DFT results

cubic boron nitride (F-43m) was studied in DFT-PBE (remark: without LO-TO splitting), where its top zone-centre optical mode equals 1029 1/cm. In the lab, it shows a highest zone-centre phonon of 1054 cm⁻¹.
WMo2S6 (P3m1) (+2% uniaxial strain along [11-20]) was studied in PET-OMAD-S+D3(BJ) (machine-learned potential), where its strain energy equals 4.393 meV atom⁻¹ and its uniaxial stress (+ tensile, − compressive) equals 4.363 GPa.
Within r²SCAN+rVV10, rhombohedral BrMgNZn (R3m) (under an applied pressure of 0.5 GPa) is found to have a CBM effective mass of 0.18 m₀.
trigonal Cu6S4SeTe (P3m1) was studied in DFT-PBEsol, where its V/N equals 18.5 A^3/atom.
orthorhombic HfSe5W (Pmn2_1) (under an applied pressure of 2.5 GPa) was studied in RPBE, where its near-Fermi-level density of states (DOS, window half-width ≈ 0.4 eV) equals 0.446 states/eV per atom.
monoclinic Bi3SbSeTe5 (Cm) was studied in DFT-PBEsol (remark: doubtful: the gap is so narrow that the bands may be crossed or inverted), where its calculated band gap Eg equals 0.13 eV.
ZrTi2GeO8 (Cm) (+4.5% shear strain between [100] and [010]) was studied in DFT-PBE (remark: doubtful), where its orientationally averaged effective hole mass (harmonic average) equals 2.627 m₀.
In2GaAl2P5 (Cm) (-3% biaxial strain in the (001) plane) was studied in DFT-PBE, where its CBM effective mass equals 0.36 m₀.